| Crystal | Symmetry | System | Theory | Remark | Result | lab value |
|---|---|---|---|---|---|---|
| hafnium zirconium nitride (Hf5Zr2N7) | Immm | - | GGA-PBEsol | - | near-Fermi-level density of states (DOS, window half-width ≈ 0.4 eV) 0.277 states/eV per atom | - |
| LaY3Al8 | P-4m2 | neutral La-on-Y antisite (next to 12 Al, 2 La and 2 Y), 24-atom cell | GGA-PBE | - | near-Fermi-level density of states (DOS, window half-width ≈ 0.4 eV) 0.524 states/eV per atom | - |
| iron(II) sulfide | P4/nmm | Sb on the S site (SbS), 25% Sb | r2SCAN meta-GGA | - | near-Fermi-level density of states (DOS, window half-width ≈ 0.4 eV) 0.786 states/eV per atom | - |
| hafnium niobium carbide (Hf2NbC3) | Immm | - | GGA-PBE | - | near-Fermi-level density of states (DOS, window half-width ≈ 0.4 eV) 0.245 states/eV per atom | - |
| L12 LaPd3 | - | - | SCAN | doubtful | near-Fermi-level density of states (DOS, window half-width ≈ 0.4 eV) 0.222 states/eV per atom | - |
| MgMn6Sn6 | P6/mmm | - | r2SCAN meta-GGA | - | near-Fermi-level density of states (DOS, window half-width ≈ 0.4 eV) 0.633 states/eV per atom; spin polarization near the Fermi level -43.23 %; largest single-site spin moment (m_max) 3.592 μB | ordered moment 2.29 μB (single crystal, for Mn, 5 K, single-crystal neutron diffraction) |
| W2MoGeSi5 | P1 | In substituting for Ge, 1 in 4 | GGA-PBEsol | - | near-Fermi-level density of states (DOS, window half-width ≈ 0.4 eV) 0.175 states/eV per atom | - |
| ordered Hf0.25Zr0.5Ti0.25N | P4/mmm | - | GGA-PBE | - | near-Fermi-level density of states (DOS, window half-width ≈ 0.4 eV) 0.410 states/eV per atom | - |
| TaNbN2 | P-6m2 | F substituting for N (next to 6 Nb), 6.25% F | r²SCAN+SOC | - | near-Fermi-level density of states (DOS, window half-width ≈ 0.4 eV) 0.195 states/eV per atom | - |
| scandium gold silicide (ScAuSi) | P-62m | - | GGA-PBEsol | - | near-Fermi-level density of states (DOS, window half-width ≈ 0.4 eV) 0.268 states/eV per atom | - |
| ZnSnTe2 | P4/mmm | - | LDA (VWN) | doubtful | near-Fermi-level density of states (DOS, window half-width ≈ 0.4 eV) 0.296 states/eV per atom | - |
| intermetallic Hf3Nb2Al3 | P6_3/mcm | - | rev-vdW-DF2 | - | near-Fermi-level density of states (DOS, window half-width ≈ 0.4 eV) 0.716 states/eV per atom | - |